DFT results

| Compound | Symmetry | Case | Theory | Remark | Result | experimental value |
|---|---|---|---|---|---|---|
| TeSeO4 | #20 | - | AM05 | - | average volume per atom 15 Å^3/atom | TeSeO4 (P1): volume 15.14 Å³/atom (diffraction) |
| MgZn3O4 | Pm | N substituting for O (site 4 of 4), 6.25% N | DFT (PBEsol) | - | a-axis lattice constant 5.179 angstrom; b-axis length 3.263 angstrom; c 5.618 angstrom; average of the 4 shortest interatomic distances from the doping site 1.962 angstrom; per-atom volume change ΔV/V0 0.099 % | - |
| Zn2SnSe4 | #111 | neutral vacant tin site, calculated in a cell of 28 atoms | mBJ | - | computed largest energy gap near the Fermi level 1.387 eV; computed energy gap between occupied and unoccupied states 1.387 eV | - |
| TiCoPtGa (100) | #119 | 7.7 Å thick film | r2SCAN meta-GGA | - | mean nearest-neighbor separation 2.498 angstrom; distance between the top and bottom atomic planes of the slab 6.378 angstrom; minimum distance between any two atoms 2.443 angstrom | - |
| V2Ru3Ge2 | R3m | - | DFT (PBEsol) | without LO-TO splitting | top zone-centre optical mode 278 cm⁻¹ | - |
| L12 AuCu3 | - | gold-site scandium, substituted fraction x = 1/8 | r2SCAN+D3(BJ)+SOC | - | average DOS within approximately ±0.4 eV of the Fermi level 0.294 states/eV per atom | - |
| ZrMoCN | #143 | zirconium-site niobium (3-fold site), substituted fraction x = 1/9 | r2SCAN meta-GGA | - | energy of substitution 0.2 eV | - |
| Ca2SnBiO6 | R3 | neutral Ca interstitial, 30-atom cell, from the pure elements | DFT (PBEsol) | - | E_form -3.1 eV | - |
| GeSiN2O (010) | #9 | 11.3 Å thick film | DFT (PBEsol) | - | computed E_gap 2.4 eV | - |
| Nb10Ge7 (10-10) | #162 | 13.4 Å thick film | r2SCAN meta-GGA | - | E_surf 2.0 J/m² | - |
| Ca3InO (11-20) | #194 | 13.7 Å thick film | DFT-LDA | - | WF 2.3 eV | - |
| Nb5C2 | #15 | - | r2SCAN+SOC | doubtful: it includes the strain energy of another functional's geometry | heat of formation -0.5 eV per atom | - |
| Ca2Au3InGa4 | #115 | gallium-site cadmium (site 1 of 3), x_Cd = 25% | DFT (PBEsol) | - | average DOS within approximately ±0.4 eV of the Fermi level 0.408 states/eV per atom | - |
| MgSn3 | #139 | - | rev-vdW-DF2 | - | average DOS within approximately ±0.4 eV of the Fermi level 0.528 states/eV per atom | - |
| Bi2MoO6 | P42/mnm | V substituting for Mo, 1 in 4 | DFT (PBEsol) | - | computed largest energy gap near the Fermi level 0.643 eV; computed energy gap between occupied and unoccupied states 0.000 eV | undoped Bi2MoO6 (orthorhombic gamma (Aurivillius), Pca21): band gap 2.64 eV (powder, UV-visible diffuse reflectance) |
| MgAu2Sn | P4/mmm | neutral Mg-on-Sn antisite, 32-atom cell | HSE06 hybrid DFT | - | average DOS within approximately ±0.4 eV of the Fermi level 0.279 states/eV per atom | - |
| MgAg3 | - | (0001) film, about 7 Å thick, with Zn for the outermost Ag | r2SCAN meta-GGA | - | WF 4.3 eV | - |
| red lead | #55 | oxygen-site selenium (4-fold site), substituted fraction x = 1/16 | HSE06 hybrid DFT | - | computed largest energy gap near the Fermi level 2.035 eV; computed energy gap between occupied and unoccupied states 2.035 eV | undoped Pb3O4 (P42/mbc): band gap 2.1 eV (diffuse reflectance spectroscopy) |
| Ca5Ge3H | Fmmm | - | vdW-DF2 | - | average DOS within approximately ±0.4 eV of the Fermi level 0.524 states/eV per atom | - |
| CoV2S4 | #12 | - | DFT (PBEsol) | - | computed E_gap 0.0 eV | - |
| wurtzite ZnS | P63mc | V substituting for Zn, 1 in 24 | DFT (PBEsol) | - | energy of substitution 1.6 eV | - |
| KVCl6 | F-43m | (110) surface, 6.8 Å film | r2SCAN+D3(BJ)-ATM | - | ionization potential 7.4 eV | - |
| SrPdSb | P63/mmc | (11-20) surface, 11.2 Å film | HISS | - | computed E_gap 0.0 eV | - |
| CoAl4 | I4/mmm | neutral Al-on-Co antisite, 25-atom cell | r2SCAN meta-GGA | - | mean outward relaxation of the nearest neighbours around the defect 0.065 angstrom; maximum host-atom displacement Δr_max 0.135 angstrom | - |
| Ru2Pt3 (10-11) | #166 | 4.7 Å thick film | DFT (PBEsol) | - | WF 5.3 eV | - |
| Ag3PSe4 | I-42m | - | HSE06 hybrid DFT | - | computed E_gap 1.3 eV | - |
| In3B3P5As | P3m1 | Si substituting for B (next to 3 As and 1 P), 1 in 9 | AM05 | - | average DOS within approximately ±0.4 eV of the Fermi level 0.121 states/eV per atom | - |
| Ga4BAs3Sb2 | #160 | neutral boron-on-gallium antisite defect (site 1 of 4), calculated in a cell of 40 atoms | Hartree-Fock | - | computed largest energy gap near the Fermi level 5.499 eV; computed energy gap between occupied and unoccupied states 5.499 eV | - |
| CsCl-type RuSi | Pm-3m | - | DFT-LDA | - | average DOS within approximately ±0.4 eV of the Fermi level 0.146 states/eV per atom | - |
| Zr4CoPd (101) | #124 | 8.2 Å thick film | r2SCAN meta-GGA | - | E_surf 1.8 J/m² | - |
| paramontroseite vanadium dioxide | - | vanadium-site ruthenium, x_Ru = 25% | r2SCAN meta-GGA | - | average DOS within approximately ±0.4 eV of the Fermi level 0.429 states/eV per atom; max. atomic spin moment ms 1.003 μB | - |
| TaNbW2Co12 | #156 | - | SOGGA | - | average DOS within approximately ±0.4 eV of the Fermi level 0.936 states/eV per atom | - |